Calculated properties

[hybrid DFT (HSE06)] α-V2O5 (Pmmn): theoretical least direct gap = 3.63 eV [lab value: smallest direct gap = 2.3 eV (powder, diffuse reflectance)]
[r²SCAN+U] NiCo(TeO3)2 (P3): theoretical least direct gap = 3.33 eV
[hybrid DFT (HSE06)] lithium metaarsenite (LiAsO2) (P2/c, No. 13): theoretical least direct gap = 5.34 eV
[hybrid DFT (HSE06)] half-Heusler yttrium palladium bismuthide (F-43m, No. 216): theoretical least direct gap = 0.33 eV [lab value: band gap = 0.1 eV (4.6 K, scanning tunnelling spectroscopy)]
[r²SCAN0] potassium hexafluorophosphate (KPF6) (R-3, No. 148): theoretical least direct gap = 11.67 eV, density = 2.99 g/cm³, energy above competing phases = -207 meV/atom [lab value: KPF6 (phase not stated): density = 2.55 g/cm³ (298 K)]
[hybrid DFT (HSE06)] CaCu2S2 (P-3m1, No. 164): theoretical least direct gap = 1.49 eV, density = 4.34 g/cm³, energy above competing phases = 22 meV/atom
[hybrid DFT (HSE06)] K4AuTlSn3 (P1): theoretical least direct gap = 0.65 eV
[DFT (r2SCAN)] LiCuO2 (P63mc): theoretical least direct gap = 1.22 eV